compound; symmetry; system; functional; result; experiment
hexagonal AcPd3; P63/mmc, #194; -; r²SCAN; magnetization M 0.00 μB per atom; -
monoclinic ZnBe4S5; Cm, #8; -; HSE; calculated band gap Eg 3.94 eV; -
tetragonal Sr2YCu3O6; P4/mmm, #123; -; r2SCAN+rVV10; magnetization M 0.00 μB per atom; -
tetragonal Cs2InTe2Se2; P-4m2, #115; -; r2SCAN+rVV10, for the best-conducting or the mean polarisation; lowest plasmon energy for the most conductive or the average polarisation 2.51 eV; -
trigonal Li2Pd3Ag; P-3m1, #164; -; r²SCAN; magnetization M 0.00 μB per atom; -
tetragonal LiTmO2; I41/amd, #141; -; r²SCAN; "crystal density 7.20 g cm⁻³; ΔE vs. competing phases 9 meV atom⁻¹"; -
rhombohedral Nb4C3S; R-3m, #166; -; r²SCAN; magnetization M 0.00 μB per atom; -
tetragonal K2TiOF4; P4mm, #99; -; HSE; magnetization M 0.00 μB per atom; -
Zr2CS MAX phase; P63/mmc, #194; -; PBEsol with the coupling to phonons; electronic specific heat coefficient γ 1.73 mJ/(mol K²); -
hexagonal CsV3O6(SeO3)2; P63, #173; -; r²SCAN; "maximum electromechanical coupling coefficient k_t² 0.5 %; maximum longitudinal piezoelectric coefficient d33 1.7 pC/N; maximum longitudinal piezoelectric constant e33 0.14 C/m²; highest e31,f of a substrate-clamped film 0.14 C/m²; maximum piezoelectric voltage constant g33 27.2 mV m/N; highest thin-film figure of merit for energy harvesting (e31,f²/ε) 0.3 GPa"; -
La3Mg2In; P-3m1; -; anisotropic Eliashberg theory in r2SCAN; anisotropic Eliashberg Tc (r2SCAN) 2.1 K; -
tetragonal KMn2AsSe; I4mm, #107; -; HSE; calculated band gap Eg 1.65 eV; -
tetragonal NaGaTe2; I-42d, #122; -; r²SCAN; calculated band gap Eg 1.98 eV; -
Na2SiO3; Cmc21; -; r²SCAN; "crystal density 2.65 g cm⁻³; cohesive energy per atom 5.11 eV atom⁻¹"; density 2.61 g/cm³ (298 K)
La3Ge2Br3; C2/m; -; r²SCAN; magnetization M 0.00 μB per atom; -
BaSnF4; P4/nmm; -; r²SCAN; "crystal density 5.29 g cm⁻³; ΔE vs. competing phases -26 meV atom⁻¹; cohesive energy per atom 4.81 eV atom⁻¹"; density 5.15 g/cm³ (tetragonal, X-ray density)
Mg2Pt2Al5B; P4/mbm; -; r²SCAN; magnetization M 0.00 μB per atom; -
rhombohedral HgPdF6; R-3, #148; -; r2SCAN+rVV10; magnetization M 0.00 μB per atom; -
tetragonal NaAgCl2; P4/mmm, #123; -; a calculation of effective masses (r2SCAN on HSE06+D3's structure, without spin-orbit coupling); "average hole effective mass (r2SCAN) 0.80 m0; DOS effective mass of electrons mde 0.32 m0; m*e along the lightest axis 0.32 m0; electron effective mass in the heaviest direction 0.34 m0; CB to CB+1 separation ΔE at the CBM k-point 3.50 eV; m*_DOS,h 2.75 m0"; -
Ca3Sb2; P-3m1; -; r²SCAN; calculated smallest direct gap 1.93 eV; -
rhombohedral BaTiO3; -; temperature: 300, bands: hse06, carriers: holes, doping: 19; derived from HSE06 and from r2SCAN's bands fitted to HSE06's (with spin-orbit coupling); calculated electronic band gap Eg with SOC included 4.09 eV; BaTiO3 (P4mm): band gap 3.1 eV (single crystal)
hexagonal BaTiS3; P63/mmc; -; HSE; volume per atom 23.2 Å^3/atom; volume 22.92 Å³/atom (diffraction)
monoclinic AgNbBr3Cl3; C2, #5; -; r2SCAN+rVV10; magnetization M 0.00 μB per atom; -
tetragonal Pd4AuTl3Se2; I4/mmm, #139; -; r2SCAN+rVV10; "crystal density 11.26 g cm⁻³; cohesive energy per atom 3.70 eV atom⁻¹; N(EF) 0.334 per eV per atom"; -
hexagonal PbS; P63/mmc, #194; -; HSE; volume per atom 26.9 Å^3/atom; PbS (Fm-3m): volume 26.06 Å³/atom (250 K, diffraction)
Ho6WO12; R-3; -; r²SCAN; "fully quasi-harmonic mean linear thermal expansivity at T = 300 K computed with r2SCAN 8.5 10⁻⁶/K; proportion of the positive part of the thermal expansion coefficient α at 300 K cancelled by phonons with Grüneisen parameter γ < 0, from the r2SCAN functional 0.0 %"; -
Li2In; Cmcm; -; r²SCAN; enthalpy of formation -0.36 eV atom⁻¹; -
tetragonal BaPb3S4; I4/mmm, #139; -; a fit to the RPA's screening (on r2SCAN's bands); screening parameter 1.19 Å⁻¹; -
rhombohedral BiGaO3; R3c, #161; -; r²SCAN; calculated smallest direct gap 3.80 eV; -
hexagonal Hf3C; P63/mmc, #194; -; r²SCAN; "crystal density 12.74 g cm⁻³; cohesive energy per atom 7.21 eV atom⁻¹; N(EF) 0.537 per eV per atom"; -
Rb8CdBr10F40; I422; -; r2SCAN+rVV10; enthalpy of formation -1.69 eV atom⁻¹; -
hexagonal Nd3CuSnS7; P63, #173; -; GGA-PBEsol; crystal density 5.35 g cm⁻³; density 5.267 g/cm³ (hexagonal, calculated from X-ray cell)